Simulation summary

ScPdGa [Pnma] | Meep, on r2SCAN | wire-grid polarisation extinction ratio for 193 nm light: 13.4 dB | wire-grid polarizer transmittance at 193 nm: 26 %
Mg₂VO₃ [Immm] | r2SCAN+U, with HSE06's ε∞ | ε(0): 9.3
Mg₂Ge₃O₈ [C2/m] | harmonic phonons in HSE06 (as a correction to r2SCAN's) | ⟨ωph⟩ (HSE06): 431 cm^-1 | HSE06 zero-point energy: 80.1 meV atom⁻¹ | HSE06-calculated lowest vibrational frequency among modes that double the unit cell (negative for an unstable mode): 42 cm^-1 | highest HSE06 phonon frequency: 800 cm^-1 | per-axis RMS thermal displacement of O atoms at 0 K from HSE06: 0.0498 Å | ⟨F⟩_O (HSE06): 273 N/m
Au₃Cd [Pm-3m] | Ziman's formula (on r2SCAN's electron-phonon coupling, with PBEsol's spin-orbit correction) | temperature coefficient of the phonon-limited resistivity at 300 K (r2SCAN, with any spin-orbit correction): 0.338 % per K
Ba₃Sn₅ [Cmcm] | r2SCAN | E_form: -0.72 eV per atom
chalcopyrite AgInS2 [I-42d] | r2SCAN+rVV10 | average volume per atom: 24.2 Å³/atom; vs measured: volume 24.16 Å³/atom (diffraction)
HfCoGa₅ [P4/mmm] | r2SCAN | incompressibility: 122 GPa
LaCoNi₄ [Cmmm], j: 1.1, double counting: fixed, bands: r2scan, kelvin: 600 | r2SCAN+DMFT at 600 K with J = 1.1 eV and a fixed double counting | resistivity change with the assumed scattering rate scaled by 0.1: 42 % | paramagnetic DMFT electronic thermal conductivity at 600 K: 21.2 W m-1 K-1
KGa₃ [I-4m2] | r2SCAN+rVV10 with independent particles and HSE06's gap, where absorption reaches 1 per μm (remark: by direct transitions alone, 0.11 eV above the indirect gap) | absorption onset (α = 1 μm⁻¹): 0.66 eV
CaP [P-62m] | r2SCAN | modulus of elasticity in shear: 36 GPa | modulus of elasticity in tension: 90 GPa
CdZr₂O₅ [Cmcm] | HSE06 | E_form: -2.93 eV per atom
In₄Se₃S [R3m], start: r²SCAN, carriers: electrons | G0W0@r2SCAN | G₀W₀ conduction-band effective mass in the light-mass direction: 0.14 m0 | G0W0 electron effective mass along the heaviest direction: 0.17 m0 | assured electron density-of-states effective mass (G0W0): 0.15 m0 | G0W0 Fermi surface complexity factor for electrons: 1 | assured electron complexity factor (G0W0): 1
Ti5O2 [C2/m] | r2SCAN+rVV10 | middle principal plasma frequency normalised by the highest: 0.65 | fraction of incident solar radiation absorbed by a flat surface: 45 % | luminous transmittance in daylight (10 nm film): 22 % | localised surface plasmon Q factor (−ε1/ε2) for 633 nm light: 0.00 | reflectance (633 nm): 54 % | difference in %R between polarizations (λ = 633 nm): 2 points
Ca₂Ge₂As₃P [C2] | r2SCANh | ε(0): 22.5
Cu₂Ga₂Se₃S [C2] | HSE06 | κL along the highest-κL direction (BTE, HSE06, 300 K): 6.60 W m-1 K-1
Sc₂Pd [Fd-3m] | r2SCAN+rVV10 | intraband plasma frequency for a-axis polarisation: 0.90 eV | b-axis plasma frequency: 0.90 eV | plasma frequency ωp along c: 0.90 eV | largest plasma energy ħω_p along any direction: 0.90 eV
YBiV₂O₈ [I-4m2] | r2SCAN | E_form: -2.70 eV per atom
BaCaCd4 [P6/mmm] | linear response in r2SCAN | r2SCAN electron-phonon coupling strength: 0.63
Sc2Se3 [Pnma] | DD-r2SCANH with spin-orbit coupling | difference between the lowest direct and fundamental band gaps (E_dir − Eg) in DD-r2SCANH: 0.24 eV
GaMoO₄ [I4₁md] | r2SCAN (remark: without LO-TO splitting) | highest phonon wavenumber at q = 0 (without LO–TO splitting): 837 cm^-1
K2HgGeTe4 [I-42m] | r2SCAN | calculated Kane energy EP of the lowest direct interband transition: 0.39 eV
PbGa₄O₈ [C2/m] | HSE06 | κL along the highest-κL direction (BTE, HSE06, 300 K): 12.62 W m-1 K-1
MgMnPd₆ [I4mm] | r2SCAN | average volume per atom: 15.1 Å³/atom
CaCd3O4 [Imm2] | r2SCAN | E_form: -1.69 eV per atom
LuSnSbO₆ [P312] | HSE06 | calculated minimum direct band gap: 4.93 eV | D_calc: 7.41 g/cc | energy relative to the most stable decomposition products: 18 meV atom⁻¹
YCr(BO₃)₂ [R-3] | r2SCAN+U | MFP above which phonons contribute half of κL at 300 K from the Boltzmann transport equation with r²SCAN+U: 62.8 nm | r2SCAN+U BTE 4ph share of heat-carrying phonon scattering at T = 300 K: 4.0 %
ZrPdSb [Pnma] | PBEsol | calculated energy gap: 0.00 eV
Li₂NiMnTi₂O₈ [C2/m] | r2SCAN+U | magnetic moment per atom: 0.00 μB per atom
InGaSeS [P-3m1] | HSE06 | calculated energy gap: 1.70 eV
SrGeO₃ [P2₁/c] | r2SCAN | E_form: -2.50 eV per atom
Mg₄ZnSe₅ [R3m], temperature: 300 | Boltzmann equation in PBEsol | average phonon thermal conductivity at 300 K from Boltzmann transport with the PBEsol functional: 10.51 W m-1 K-1 | lattice thermal conductivity along the least conductive direction at 300 K (BTE, PBEsol): 8.65 W m-1 K-1 | lattice thermal conductivity anisotropy κ_max/κ_min at 300 K (PBEsol, BTE): 1.32 | mean relative phonon linewidth at 300 K (BTE, PBEsol): 0.91 % | relative contribution of phonon coherences to the lattice thermal conductivity at 300 K (BTE, PBEsol): 1.31 %
CuMgP₂O₇ [P2₁/c] | r2SCAN+U | E_form: -2.40 eV per atom